DFT-PBEsol gives WIrNi4 [F-43m] a density of states within about 0.2 eV of the Fermi level of 1.055 states/eV per atom.
DFT-PBEsol gives rhombohedral BaCaPCl [R3m, no. 160] (remark: without LO-TO splitting) a highest zone-center phonon of 251 cm-1.
DFT-PBEsol gives tetragonal ScMn2Sn2 [I4/mmm, no. 139] (remark: not the ground state) a formation energy of -0.04 eV/atom.
SCAN+rVV10 predicts that rhombohedral Hf3In2 [R-3m, no. 166] (pressurized to 2 GPa) has a volume of 20.7 Å³/atom.
r²SCAN+D3(BJ) predicts that monoclinic C4H2N4S4 [C2/c, no. 15] (pressurized to 3 GPa) (remark: doubtful) has a hole mass (harmonic mean over directions) of 2.391 m_e.
MACE-MPA-0 (machine-learned potential) gives tetragonal BaPbHfNbO6 [P42/mmc, no. 131] a formation energy of -2.79 eV/atom.
BEEF-vdW predicts that rhombohedral TiMoSnS6 [R3, no. 146] has a computed band gap of 0.26 eV.
DFT-PBEsol gives Ba4Ge2N4Br2ICl [P1] an electron effective mass of 0.42 m_e.
TPSS predicts that CuIrNi2Al4 [Pmm2] has a density of states within about 0.2 eV of the Fermi level of 0.286 states/eV per atom.
PBEsol+D3 predicts that monoclinic CaHgAs [C2/m, no. 12] has a shear modulus (Hill average) of 20.51 GPa, a Young's modulus (Hill average) of 55.79 GPa, a Poisson's ratio (Hill average) of 0.360, a longitudinal speed of sound in a polycrystal of 3.560 km/s, a transverse speed of sound in a polycrystal of 1.666 km/s and an elastic Debye temperature of 194.6 K.
DSH gives C6H3I3 [P212121] (at 3 GPa) a computed smallest direct gap of 4.396 eV.
SevenNet-l3i5 (machine-learned potential) gives rhombohedral RbYIn2Br6 [R3, no. 146] (-1.6% biaxial strain parallel to (10-10)) a volume of 42.5 Å³/atom.
TASK predicts that orthorhombic TlAlPAs [Pmm2, no. 25] has an electron effective mass of 0.08 m_e.
DFT-HSE06 gives chalcopyrite zinc tin phosphide [I-42d, no. 122] ((001)-plane biaxial strain: +2%, cell clamped out of plane) an onset of strong absorption (10 per μm) of 2.564 eV, a reflectance at 589 nm of 30.47 %, a refractive index at 589 nm of 3.455, an extinction coefficient at 589 nm of 0.170, a refractive index at 193 nm of 1.809 and an extinction coefficient at 193 nm of 2.674.
SOGGA predicts that trigonal Ca2Ni3CuGaSi [P3m1, no. 156] has a volume of 17.1 Å³/atom.
SevenNet-0 (machine-learned potential) gives Sn2GeSiO8 [I-4] (remark: without LO-TO splitting) a highest zone-center phonon of 810 cm-1.
HSEsol predicts that monoclinic TaPdTe4 [Cm, no. 8] (+1% biaxial strain parallel to (100)) has a density of states within about 0.2 eV of the Fermi level of 0.423 states/eV per atom.
DFT-PBEsol predicts that orthorhombic CuSn2Te3 [Immm, no. 71] (at the lattice parameters of AgSn2Te3) has a computed band gap of 0.00 eV.
Experimentally, unstrained HgCoC4N4Se4 (I-4) has a volume of 21.00 Å³/atom (213 K, diffraction). PET-OMat-S+D3(BJ) (machine-learned potential) gives tetragonal HgCoC4N4Se4 [I-4, no. 82] (-1.6% biaxial strain parallel to (001)) (remark: doubtful: it relaxed to a cell whose proportions differ from the given one's by over 8%) a volume of 21.0 Å³/atom.
DFT-HSE06 predicts that tetragonal TaMnPd6 [P4/mmm, no. 123] (pressurized to 5 GPa) has a magnetic moment of 0.59 μB/atom.
MS-B86bl predicts that LiNbO3-type zinc metagermanate [R3c, no. 161] has a median energy of the optical transitions of 9.270 eV.
MACE-MPA-0 (machine-learned potential) gives trigonal praseodymium(III) oxide [P-3m1, no. 164] (-3.6% biaxial strain parallel to (11-20)) an energy relative to the unstrained cell of 21.51 meV/atom and a mean in-plane stress, positive in tension of -6.194 GPa.
r²SCAN+rVV10 predicts that V2MoSe6 [P-1] has a formation energy of -0.71 eV/atom.
PBEsol+SOC gives K2NaSmCl6 [Fm-3m] a largest spin moment on one atom of 4.970 μB and a largest orbital moment on one atom, in size of 2.430 μB.